First-principles data

r2SCAN+rVV10 gives ordered Hf0.5Zr0.5Cl in R3m an average volume per atom of 22.1 Å3/atom.
DFT (PBE) gives CsBiTi2O6 in P4/mmm an average volume per atom of 16.5 Å3/atom.
r2SCAN meta-GGA gives Zr2SnO5 in P2_1/c an average volume per atom of 13.7 Å3/atom.
r2SCAN+U+rVV10 gives CrOCl in Pmmn an average volume per atom of 15.8 Å3/atom.
As measured, CaGaSiH (P3m1) has a volume of 17.26 Å³/atom (diffraction). r2SCAN meta-GGA gives CaGaSiH in P4/nmm an average volume per atom of 16.9 Å3/atom.
r2SCAN+rVV10 predicts that Ca2GeH2 in I4/mmm has an average volume per atom of 17.1 Å3/atom.
r2SCAN+rVV10 predicts that PbAl2Te4 in I422 has an average volume per atom of 32.0 Å3/atom.
r2SCAN meta-GGA gives AgTeS in Pmn2_1 an average volume per atom of 24.5 Å3/atom.
r2SCAN+rVV10 gives wurtzite MgSe in P63mc an average volume per atom of 26.1 Å3/atom.
HSE06 hybrid DFT predicts that Cs2MgSnH6 in Fm-3m has an average volume per atom of 17.4 Å3/atom.
r2SCAN+rVV10 gives Hg5As2I4 in I-4 an average volume per atom of 34.6 Å3/atom.
Measurements on K4OBr2 (I4/mmm) find a volume of 31.25 Å³/atom (diffraction). optB86b-vdW predicts that anti-K2NiF4-type K4OBr2 has an average volume per atom of 30.6 Å3/atom.
r2SCAN+rVV10 predicts that Na2Zn in Pnma has an average volume per atom of 28.4 Å3/atom.
r2SCAN meta-GGA gives Li2YReO6 in R3 an average volume per atom of 11.2 Å3/atom.
Experiment gives NbSe2Br2 (C2/m) a volume of 25.58 Å³/atom (293 K, diffraction). optB86b-vdW gives NbSe2Br2 in C2/m an average volume per atom of 25.6 Å3/atom.
r2SCAN meta-GGA predicts that Mg2RhAl in F-43m has an average volume per atom of 15.8 Å3/atom.
Measurements on KBeH3 (P21/c) find a volume of 16.82 Å³/atom (diffraction). r2SCAN meta-GGA gives KBeH3 in Pm-3m an average volume per atom of 9.3 Å3/atom.
r2SCAN+rVV10 gives NdPt2Ge2 in I4/mmm an average volume per atom of 18.9 Å3/atom.
rev-vdW-DF2 gives AlICl4 in C2/c an average volume per atom of 27.4 Å3/atom.
DFT (PBE) gives Sr2ZnMoN4 in I-4 an average volume per atom of 16.1 Å3/atom.
r2SCAN+rVV10 gives CsI2Br in Pnma an average volume per atom of 42.5 Å3/atom.
r2SCAN+rVV10 gives Hg3Cd3Sb2Br6 in P-3m1 an average volume per atom of 31.8 Å3/atom.
r2SCAN+rVV10 gives CaTeI in P4/nmm an average volume per atom of 32.1 Å3/atom.
r2SCAN meta-GGA predicts that Sc2B2N in R-3m has an average volume per atom of 10.6 Å3/atom.
r2SCAN meta-GGA predicts that NiPd2Te2 in Ibam has an average volume per atom of 18.7 Å3/atom.
r2SCAN meta-GGA gives LiCd2Ge in F-43m an average volume per atom of 19.5 Å3/atom.
r2SCAN+rVV10 gives Nb2TeSI2 in Imm2 an average volume per atom of 27.0 Å3/atom.
r2SCAN meta-GGA predicts that CsK2PdH3 in P4/mmm has an average volume per atom of 23.1 Å3/atom.
As measured, AlAsO4 (P3121) has a volume of 13.66 Å³/atom (diffraction). r2SCAN meta-GGA predicts that alpha-AlAsO4 has an average volume per atom of 13.7 Å3/atom.
HSE06+D3 gives Zn4Se2I3Br in Pmm2 an average volume per atom of 28.4 Å3/atom.
r2SCAN+rVV10 predicts that BaHfCl6 in R-3 has an average volume per atom of 29.4 Å3/atom.
r2SCAN meta-GGA predicts that BaMgHg in P4/nmm has an average volume per atom of 32.5 Å3/atom.